crystal & symmetry & case & method & result & experiment \\
\hline
ilmenite-type SnZnO$_{3}$ & R-3, no. 148 & - & PBEsol & unit cell dimension a 5.311 Å; c lattice constant 14.03 Å; mass per unit volume 6.745 g/cm^3; mean nearest-neighbour distance 2.030 Å; minimum nearest-neighbour distance 2.026 Å & a = 5.284, c = 14.091 Å (ilmenite, powder X-ray diffraction) \\
Zr2TaC3 & P-3m1 & - & r2SCAN & unit cell dimension a 3.265 Å; c lattice constant 8.031 Å & - \\
BiVSe4 & P-6m2 & - & PBE+D3(BJ) & unit cell dimension a 3.507 Å; c lattice constant 12.96 Å & - \\
MnSiN$_{2}$ & Pna2$_{1}$, no. 33 & Ga substitutional on Si, 1-in-8 replacement & PBE & unit cell dimension a 5.288 Å; b 6.459 Å; c lattice constant 5.074 Å; average bond length at the dopant site (4 nearest neighbors) 1.934 Å; change in cell volume per atom 0.883 % & - \\
TaMo3S8 & P-6m2 & As substituting for S (site 1 of 4), 1 in 24 & r²SCAN+D3(BJ) & unit cell dimension a 3.208 Å; c lattice constant 24.67 Å; average bond length at the dopant site (3 nearest neighbors) 2.606 Å; change in cell volume per atom 0.431 % & - \\
WSeTe & - & As substitutional on Se in a sheet, 1-in-12 replacement & r2SCAN & unit cell dimension a 3.445 Å; height difference Δz between the highest and lowest atoms 3.460 Å; average bond length at the dopant site (3 nearest neighbors) 2.518 Å; relative change in area per atom 0.610 % & - \\
LiC & Immm & Ca substituting for Li, 1 in 16 & PBEsol & unit cell dimension a 3.623 Å; b 4.862 Å; average bond length at the dopant site (7 nearest neighbors) 2.525 Å; change in cell volume per atom 3.956 % & - \\
WSiC$_{2}$ & P3m1, no. 156 & biaxially strained by -0.5% in the ordered crystal's own (0001) plane & PBEsol & unit cell dimension a 3.077 Å; c lattice constant 11.11 Å & - \\
cubic SrF$_{2}$ & Fm-3m, no. 225 & - & PBEsol & unit cell dimension a 5.758 Å; mass per unit volume 4.371 g/cm^3; mean nearest-neighbour distance 2.493 Å; minimum nearest-neighbour distance 2.493 Å & a = 5.78 Å, density = 4.18 g/cm³ (CaF2 type) \\
delta-TiH2 & Fm-3m & O substituting for H, 1 in 16 & PBE & unit cell dimension a 4.471 Å; average bond length at the dopant site (4 nearest neighbors) 1.951 Å; change in cell volume per atom 3.337 % & - \\
Ga$_{3}$In$_{3}$PAs$_{5}$ & R3, no. 146 & Cd substitutional on In (site 3 of 3), 1-in-12 replacement & PBEsol & unit cell dimension a 7.098 Å; c lattice constant 20.46 Å; average bond length at the dopant site (4 nearest neighbors) 2.568 Å; change in cell volume per atom -0.530 % & - \\
ordered Sn$_{0.125}$Ge$_{0.875}$Se$_{0.625}$Te$_{0.375}$ & Pm, no. 6 & - & rev-vdW-DF2 & unit cell dimension a 8.836 Å; b 4.063 Å; c lattice constant 12.29 Å; mass per unit volume 5.658 g/cm^3; mean nearest-neighbour distance 2.659 Å; conventional unit cell angle β 110.9 ° & - \\
TiTa$_{2}$C$_{3}$ & Immm, no. 71 & - & PBE & unit cell dimension a 3.136 Å; b 4.437 Å; c lattice constant 9.406 Å; mass per unit volume 11.31 g/cm^3; mean nearest-neighbour distance 2.204 Å; minimum nearest-neighbour distance 2.202 Å & - \\
CoHfSi & - & (110)-cut slab, roughly 8 angstroms thick, using the ordered phase's crystallographic axes & PBE & unit cell dimension a 4.092 Å; b 5.787 Å; mean nearest-neighbour distance 2.376 Å; height difference Δz between the highest and lowest atoms 6.154 Å & - \\
RhCoNiAl3 & Immm & - & PBEsol & unit cell dimension a 4.098 Å; b 5.777 Å; c lattice constant 12.30 Å & - \\
ScMgB$_{4}$ & Pmmm, no. 47 & - & PBEsol & unit cell dimension a 3.109 Å; b 3.498 Å; c lattice constant 5.319 Å & - \\
Al$_{2}$Cr$_{3}$ZrC$_{2}$ & P3m1, no. 156 & Mn substitutional on Cr (site 1 of 3), 1-in-12 replacement & PBEsol & unit cell dimension a 2.937 Å; c lattice constant 13.11 Å; average bond length at the dopant site (3 nearest neighbors) 1.928 Å; change in cell volume per atom 0.489 % & - \\
PdS$_{2}$ & Pbca, no. 61 & Au substitutional on Pd, 1-in-8 replacement & PBE+D3(BJ) & unit cell dimension a 5.573 Å; b 5.632 Å; c lattice constant 7.025 Å; average bond length at the dopant site (4 nearest neighbors) 2.444 Å; change in cell volume per atom 0.916 % & - \\
Ag$_{2}$ScNaAs$_{2}$ & P-62m, no. 189 & - & PBE & unit cell dimension a 6.982 Å; c lattice constant 8.575 Å; mass per unit volume 5.965 g/cm^3; mean nearest-neighbour distance 2.756 Å; mean As–neighbor distance (9 nearest neighbors) 2.868 Å & - \\
Ge$_{2}$NCl & Pmn2$_{1}$, no. 31 & - & rev-vdW-DF2 & unit cell dimension a 3.362 Å; b 10.06 Å; c lattice constant 4.210 Å; mass per unit volume 4.540 g/cm^3; mean nearest-neighbour distance 2.151 Å; average interlayer spacing 10.06 Å & - \\
ZrVAl6 & P4/mmm & - & PBEsol & unit cell dimension a 4.026 Å; c lattice constant 7.830 Å & - \\
PtTiSi$_{2}$ & - & (010)-cut slab, roughly 9 angstroms thick, using the ordered phase's crystallographic axes & PBE & unit cell dimension a 3.842 Å; b 6.655 Å; mean nearest-neighbour distance 2.427 Å; height difference Δz between the highest and lowest atoms 8.855 Å & - \\
SnAuLi & P6$_{3}$/mmc, no. 194 & - & PBE & unit cell dimension a 4.743 Å; c lattice constant 6.144 Å; mass per unit volume 8.951 g/cm^3; mean nearest-neighbour distance 2.850 Å; minimum nearest-neighbour distance 2.738 Å & a = 4.671, c = 6.037 Å (X-ray diffraction) \\
ordered Ga$_{0.5}$In$_{0.5}$As$_{0.5}$Sb$_{0.5}$ & P3m1, no. 156 & - & LDA & unit cell dimension a 4.264 Å; c lattice constant 7.028 Å & - \\
AlBN$_{2}$ & Pmc2$_{1}$, no. 26 & Hg substitutional on Al, 25% Hg doping & PBEsol & unit cell dimension a 2.793 Å; b 5.229 Å; c lattice constant 4.675 Å; average bond length at the dopant site (4 nearest neighbors) 2.120 Å; change in cell volume per atom 5.980 % & - \\
Mg2Zn3O5 & C2/m & F substituting for O (site 1 of 3), 1 in 15 & PBE & unit cell dimension a 9.638 Å; b 4.334 Å; c lattice constant 6.807 Å; average bond length at the dopant site (6 nearest neighbors) 2.293 Å; change in cell volume per atom 2.844 % & - \\
CdPbSe$_{2}$ & R-3m, no. 166 & - & PBEsol & unit cell dimension a 4.155 Å; c lattice constant 20.26 Å & - \\
ordered In$_{0.75}$Ga$_{0.25}$P$_{0.25}$As$_{0.75}$ & Pmm2, no. 25 & - & PBEsol & unit cell dimension a 4.188 Å; b 8.399 Å; c lattice constant 5.936 Å; mass per unit volume 5.328 g/cm^3; mean nearest-neighbour distance 2.505 Å; mean As–neighbor distance (4 nearest neighbors) 2.578 Å & - \\
MgZn5O6 & P31m & - & PBEsol & unit cell dimension a 5.607 Å; c lattice constant 5.200 Å & - \\
ordered TiSi$_{0.5}$Ge$_{0.5}$ & C2/m, no. 12 & Ga substitutional on Si, 1-in-7 replacement & r2SCAN & unit cell dimension a 5.703 Å; b 7.597 Å; c lattice constant 2.854 Å; average bond length at the dopant site (12 nearest neighbors) 2.814 Å; change in cell volume per atom -0.006 % & - \\
ordered In$_{0.5}$Ga$_{0.5}$Se$_{0.5}$Te$_{0.5}$ & Cm, no. 8 & - & PBE+D3(BJ) & unit cell dimension a 16.79 Å; b 4.056 Å; c lattice constant 6.962 Å; mass per unit volume 5.511 g/cm^3; mean nearest-neighbour distance 2.619 Å; conventional unit cell angle β 96.30 ° & - \\
CuSrP & P6$_{3}$/mmc, no. 194 & - & r2SCAN & unit cell dimension a 4.107 Å; c lattice constant 8.516 Å & a = 4.146, c = 8.376 Å (X-ray diffraction) \\